First-principles data

1. trigonal GaAl2Sb3 (space group P3m1), substitutional Zn impurity at the Ga site (Zn_Ga) (site 1 of 2), site fraction 1/6: DFT-r2SCAN a 4.335 angstrom, lattice parameter c 21.57 angstrom, average nearest-neighbor distance at the 4-coordinate dopant site 2.636 angstrom, volume change per atom -0.259 %
2. tetragonal ordered Hf0.5Zr0.5SiO4 (space group I-4m2), substitutional Fe impurity at the Si site (Fe_Si) (site 2 of 2), site fraction 1/6: DFT-PBE a 6.664 angstrom, lattice parameter c 6.077 angstrom, average nearest-neighbor distance at the 4-coordinate dopant site 1.764 angstrom, volume change per atom 1.460 %
3. triclinic GeCSi10 (space group P1), substitutional P impurity at the Si site (P_Si) (site 7 of 10), site fraction 1/30: DFT-r2SCAN a 3.768 angstrom, lattice parameter b 7.495 angstrom, lattice parameter c 8.294 angstrom, average nearest-neighbor distance at the 4-coordinate dopant site 2.363 angstrom, volume change per atom -0.564 %
4. InGaO3 (space group R32): DFT-PBEsol a 5.272 angstrom, lattice parameter c 13.89 angstrom, density 6.931 g cm⁻³, avg. NN distance rNN 2.028 angstrom, average distance between In and its 6 nearest neighbours 2.176 angstrom
5. Li2ZnSnS4 (space group I-4): DFT-PBE a 5.686 angstrom, lattice parameter c 10.85 angstrom
6. 1H-CaAlSi: DFT-PBEsol a 4.190 angstrom, lattice parameter c 4.293 angstrom, density 2.421 g cm⁻³, avg. NN distance rNN 2.691 angstrom, shortest interatomic distance d_min 2.419 angstrom; vs lab value: a = 4.196, c = 4.414 Å (hexagonal 1H, flat AlSi planes, single crystal, synchrotron x-ray and neutron diffraction)
7. MnGeO3 (space group R3c): DFT-PBE a 5.189 angstrom, lattice parameter c 13.33 angstrom
8. tetragonal Si2CGe (space group I-42d), substitutional P impurity at the Ge site (P_Ge), site fraction 1/8: DFT-r2SCAN a 4.977 angstrom, lattice parameter c 9.508 angstrom, average nearest-neighbor distance at the 4-coordinate dopant site 2.325 angstrom, volume change per atom -1.190 %
9. tetragonal CoPtAl2 (space group P4/mmm), substitutional Mn impurity at the Co site (Mn_Co), site fraction 1/8: DFT-PBEsol a 2.974 angstrom, lattice parameter c 5.804 angstrom, average nearest-neighbor distance at the 8-coordinate dopant site 2.479 angstrom, volume change per atom -0.024 %
10. hexagonal La2O3 (space group P-3m1), Y substituting for La, 1 in 12: DFT-PBE a 3.917 angstrom, lattice parameter c 6.157 angstrom, average nearest-neighbor distance at the 7-coordinate dopant site 2.445 angstrom, volume change per atom -1.435 %
11. trigonal ordered Ga0.5Al0.5N (space group P3m1), substitutional Sn impurity at the Ga site (Sn_Ga) (site 1 of 2), 25% Sn-doped: DFT (LDA) a 3.148 angstrom, lattice parameter c 10.47 angstrom, average nearest-neighbor distance at the 4-coordinate dopant site 2.170 angstrom, volume change per atom 5.094 %
12. orthorhombic Sc2InN3 (space group Immm), substitutional Al impurity at the Sc site (Al_Sc), site fraction 1/10: DFT-PBEsol a 3.198 angstrom, lattice parameter b 4.506 angstrom, lattice parameter c 9.528 angstrom, average nearest-neighbor distance at the 6-coordinate dopant site 2.153 angstrom, volume change per atom -1.448 %
13. ZrHfS3Se (space group P3m1), Cl substituting for Se, 1 in 4: PBE+D3(BJ) a 3.624 angstrom, lattice parameter c 11.81 angstrom, average nearest-neighbor distance at the 3-coordinate dopant site 2.659 angstrom, volume change per atom -1.034 %
14. monoclinic NaO3Cl (space group P21/m): DFT-PBEsol a 4.174 angstrom, lattice parameter b 5.366 angstrom, lattice parameter c 6.463 angstrom, density 2.538 g cm⁻³, avg. NN distance rNN 1.689 angstrom, conventional unit-cell parameter β 105.9 deg; vs lab value: NaO3Cl (P213): density = 2.489 g/cm³ (288 K)
15. rhombohedral ScInO3 (space group R32): DFT-PBE a 5.465 angstrom, lattice parameter c 14.66 angstrom, density 5.457 g cm⁻³, avg. NN distance rNN 2.118 angstrom, average distance between In and its 6 nearest neighbours 2.223 angstrom
16. tetragonal Th2Zn (space group I4/mcm), substitutional Cd impurity at the Zn site (Cd_Zn), 25% Cd-doped: DFT-r2SCAN a 7.723 angstrom, lattice parameter c 5.558 angstrom, average nearest-neighbor distance at the 2-coordinate dopant site 2.779 angstrom, volume change per atom 2.655 %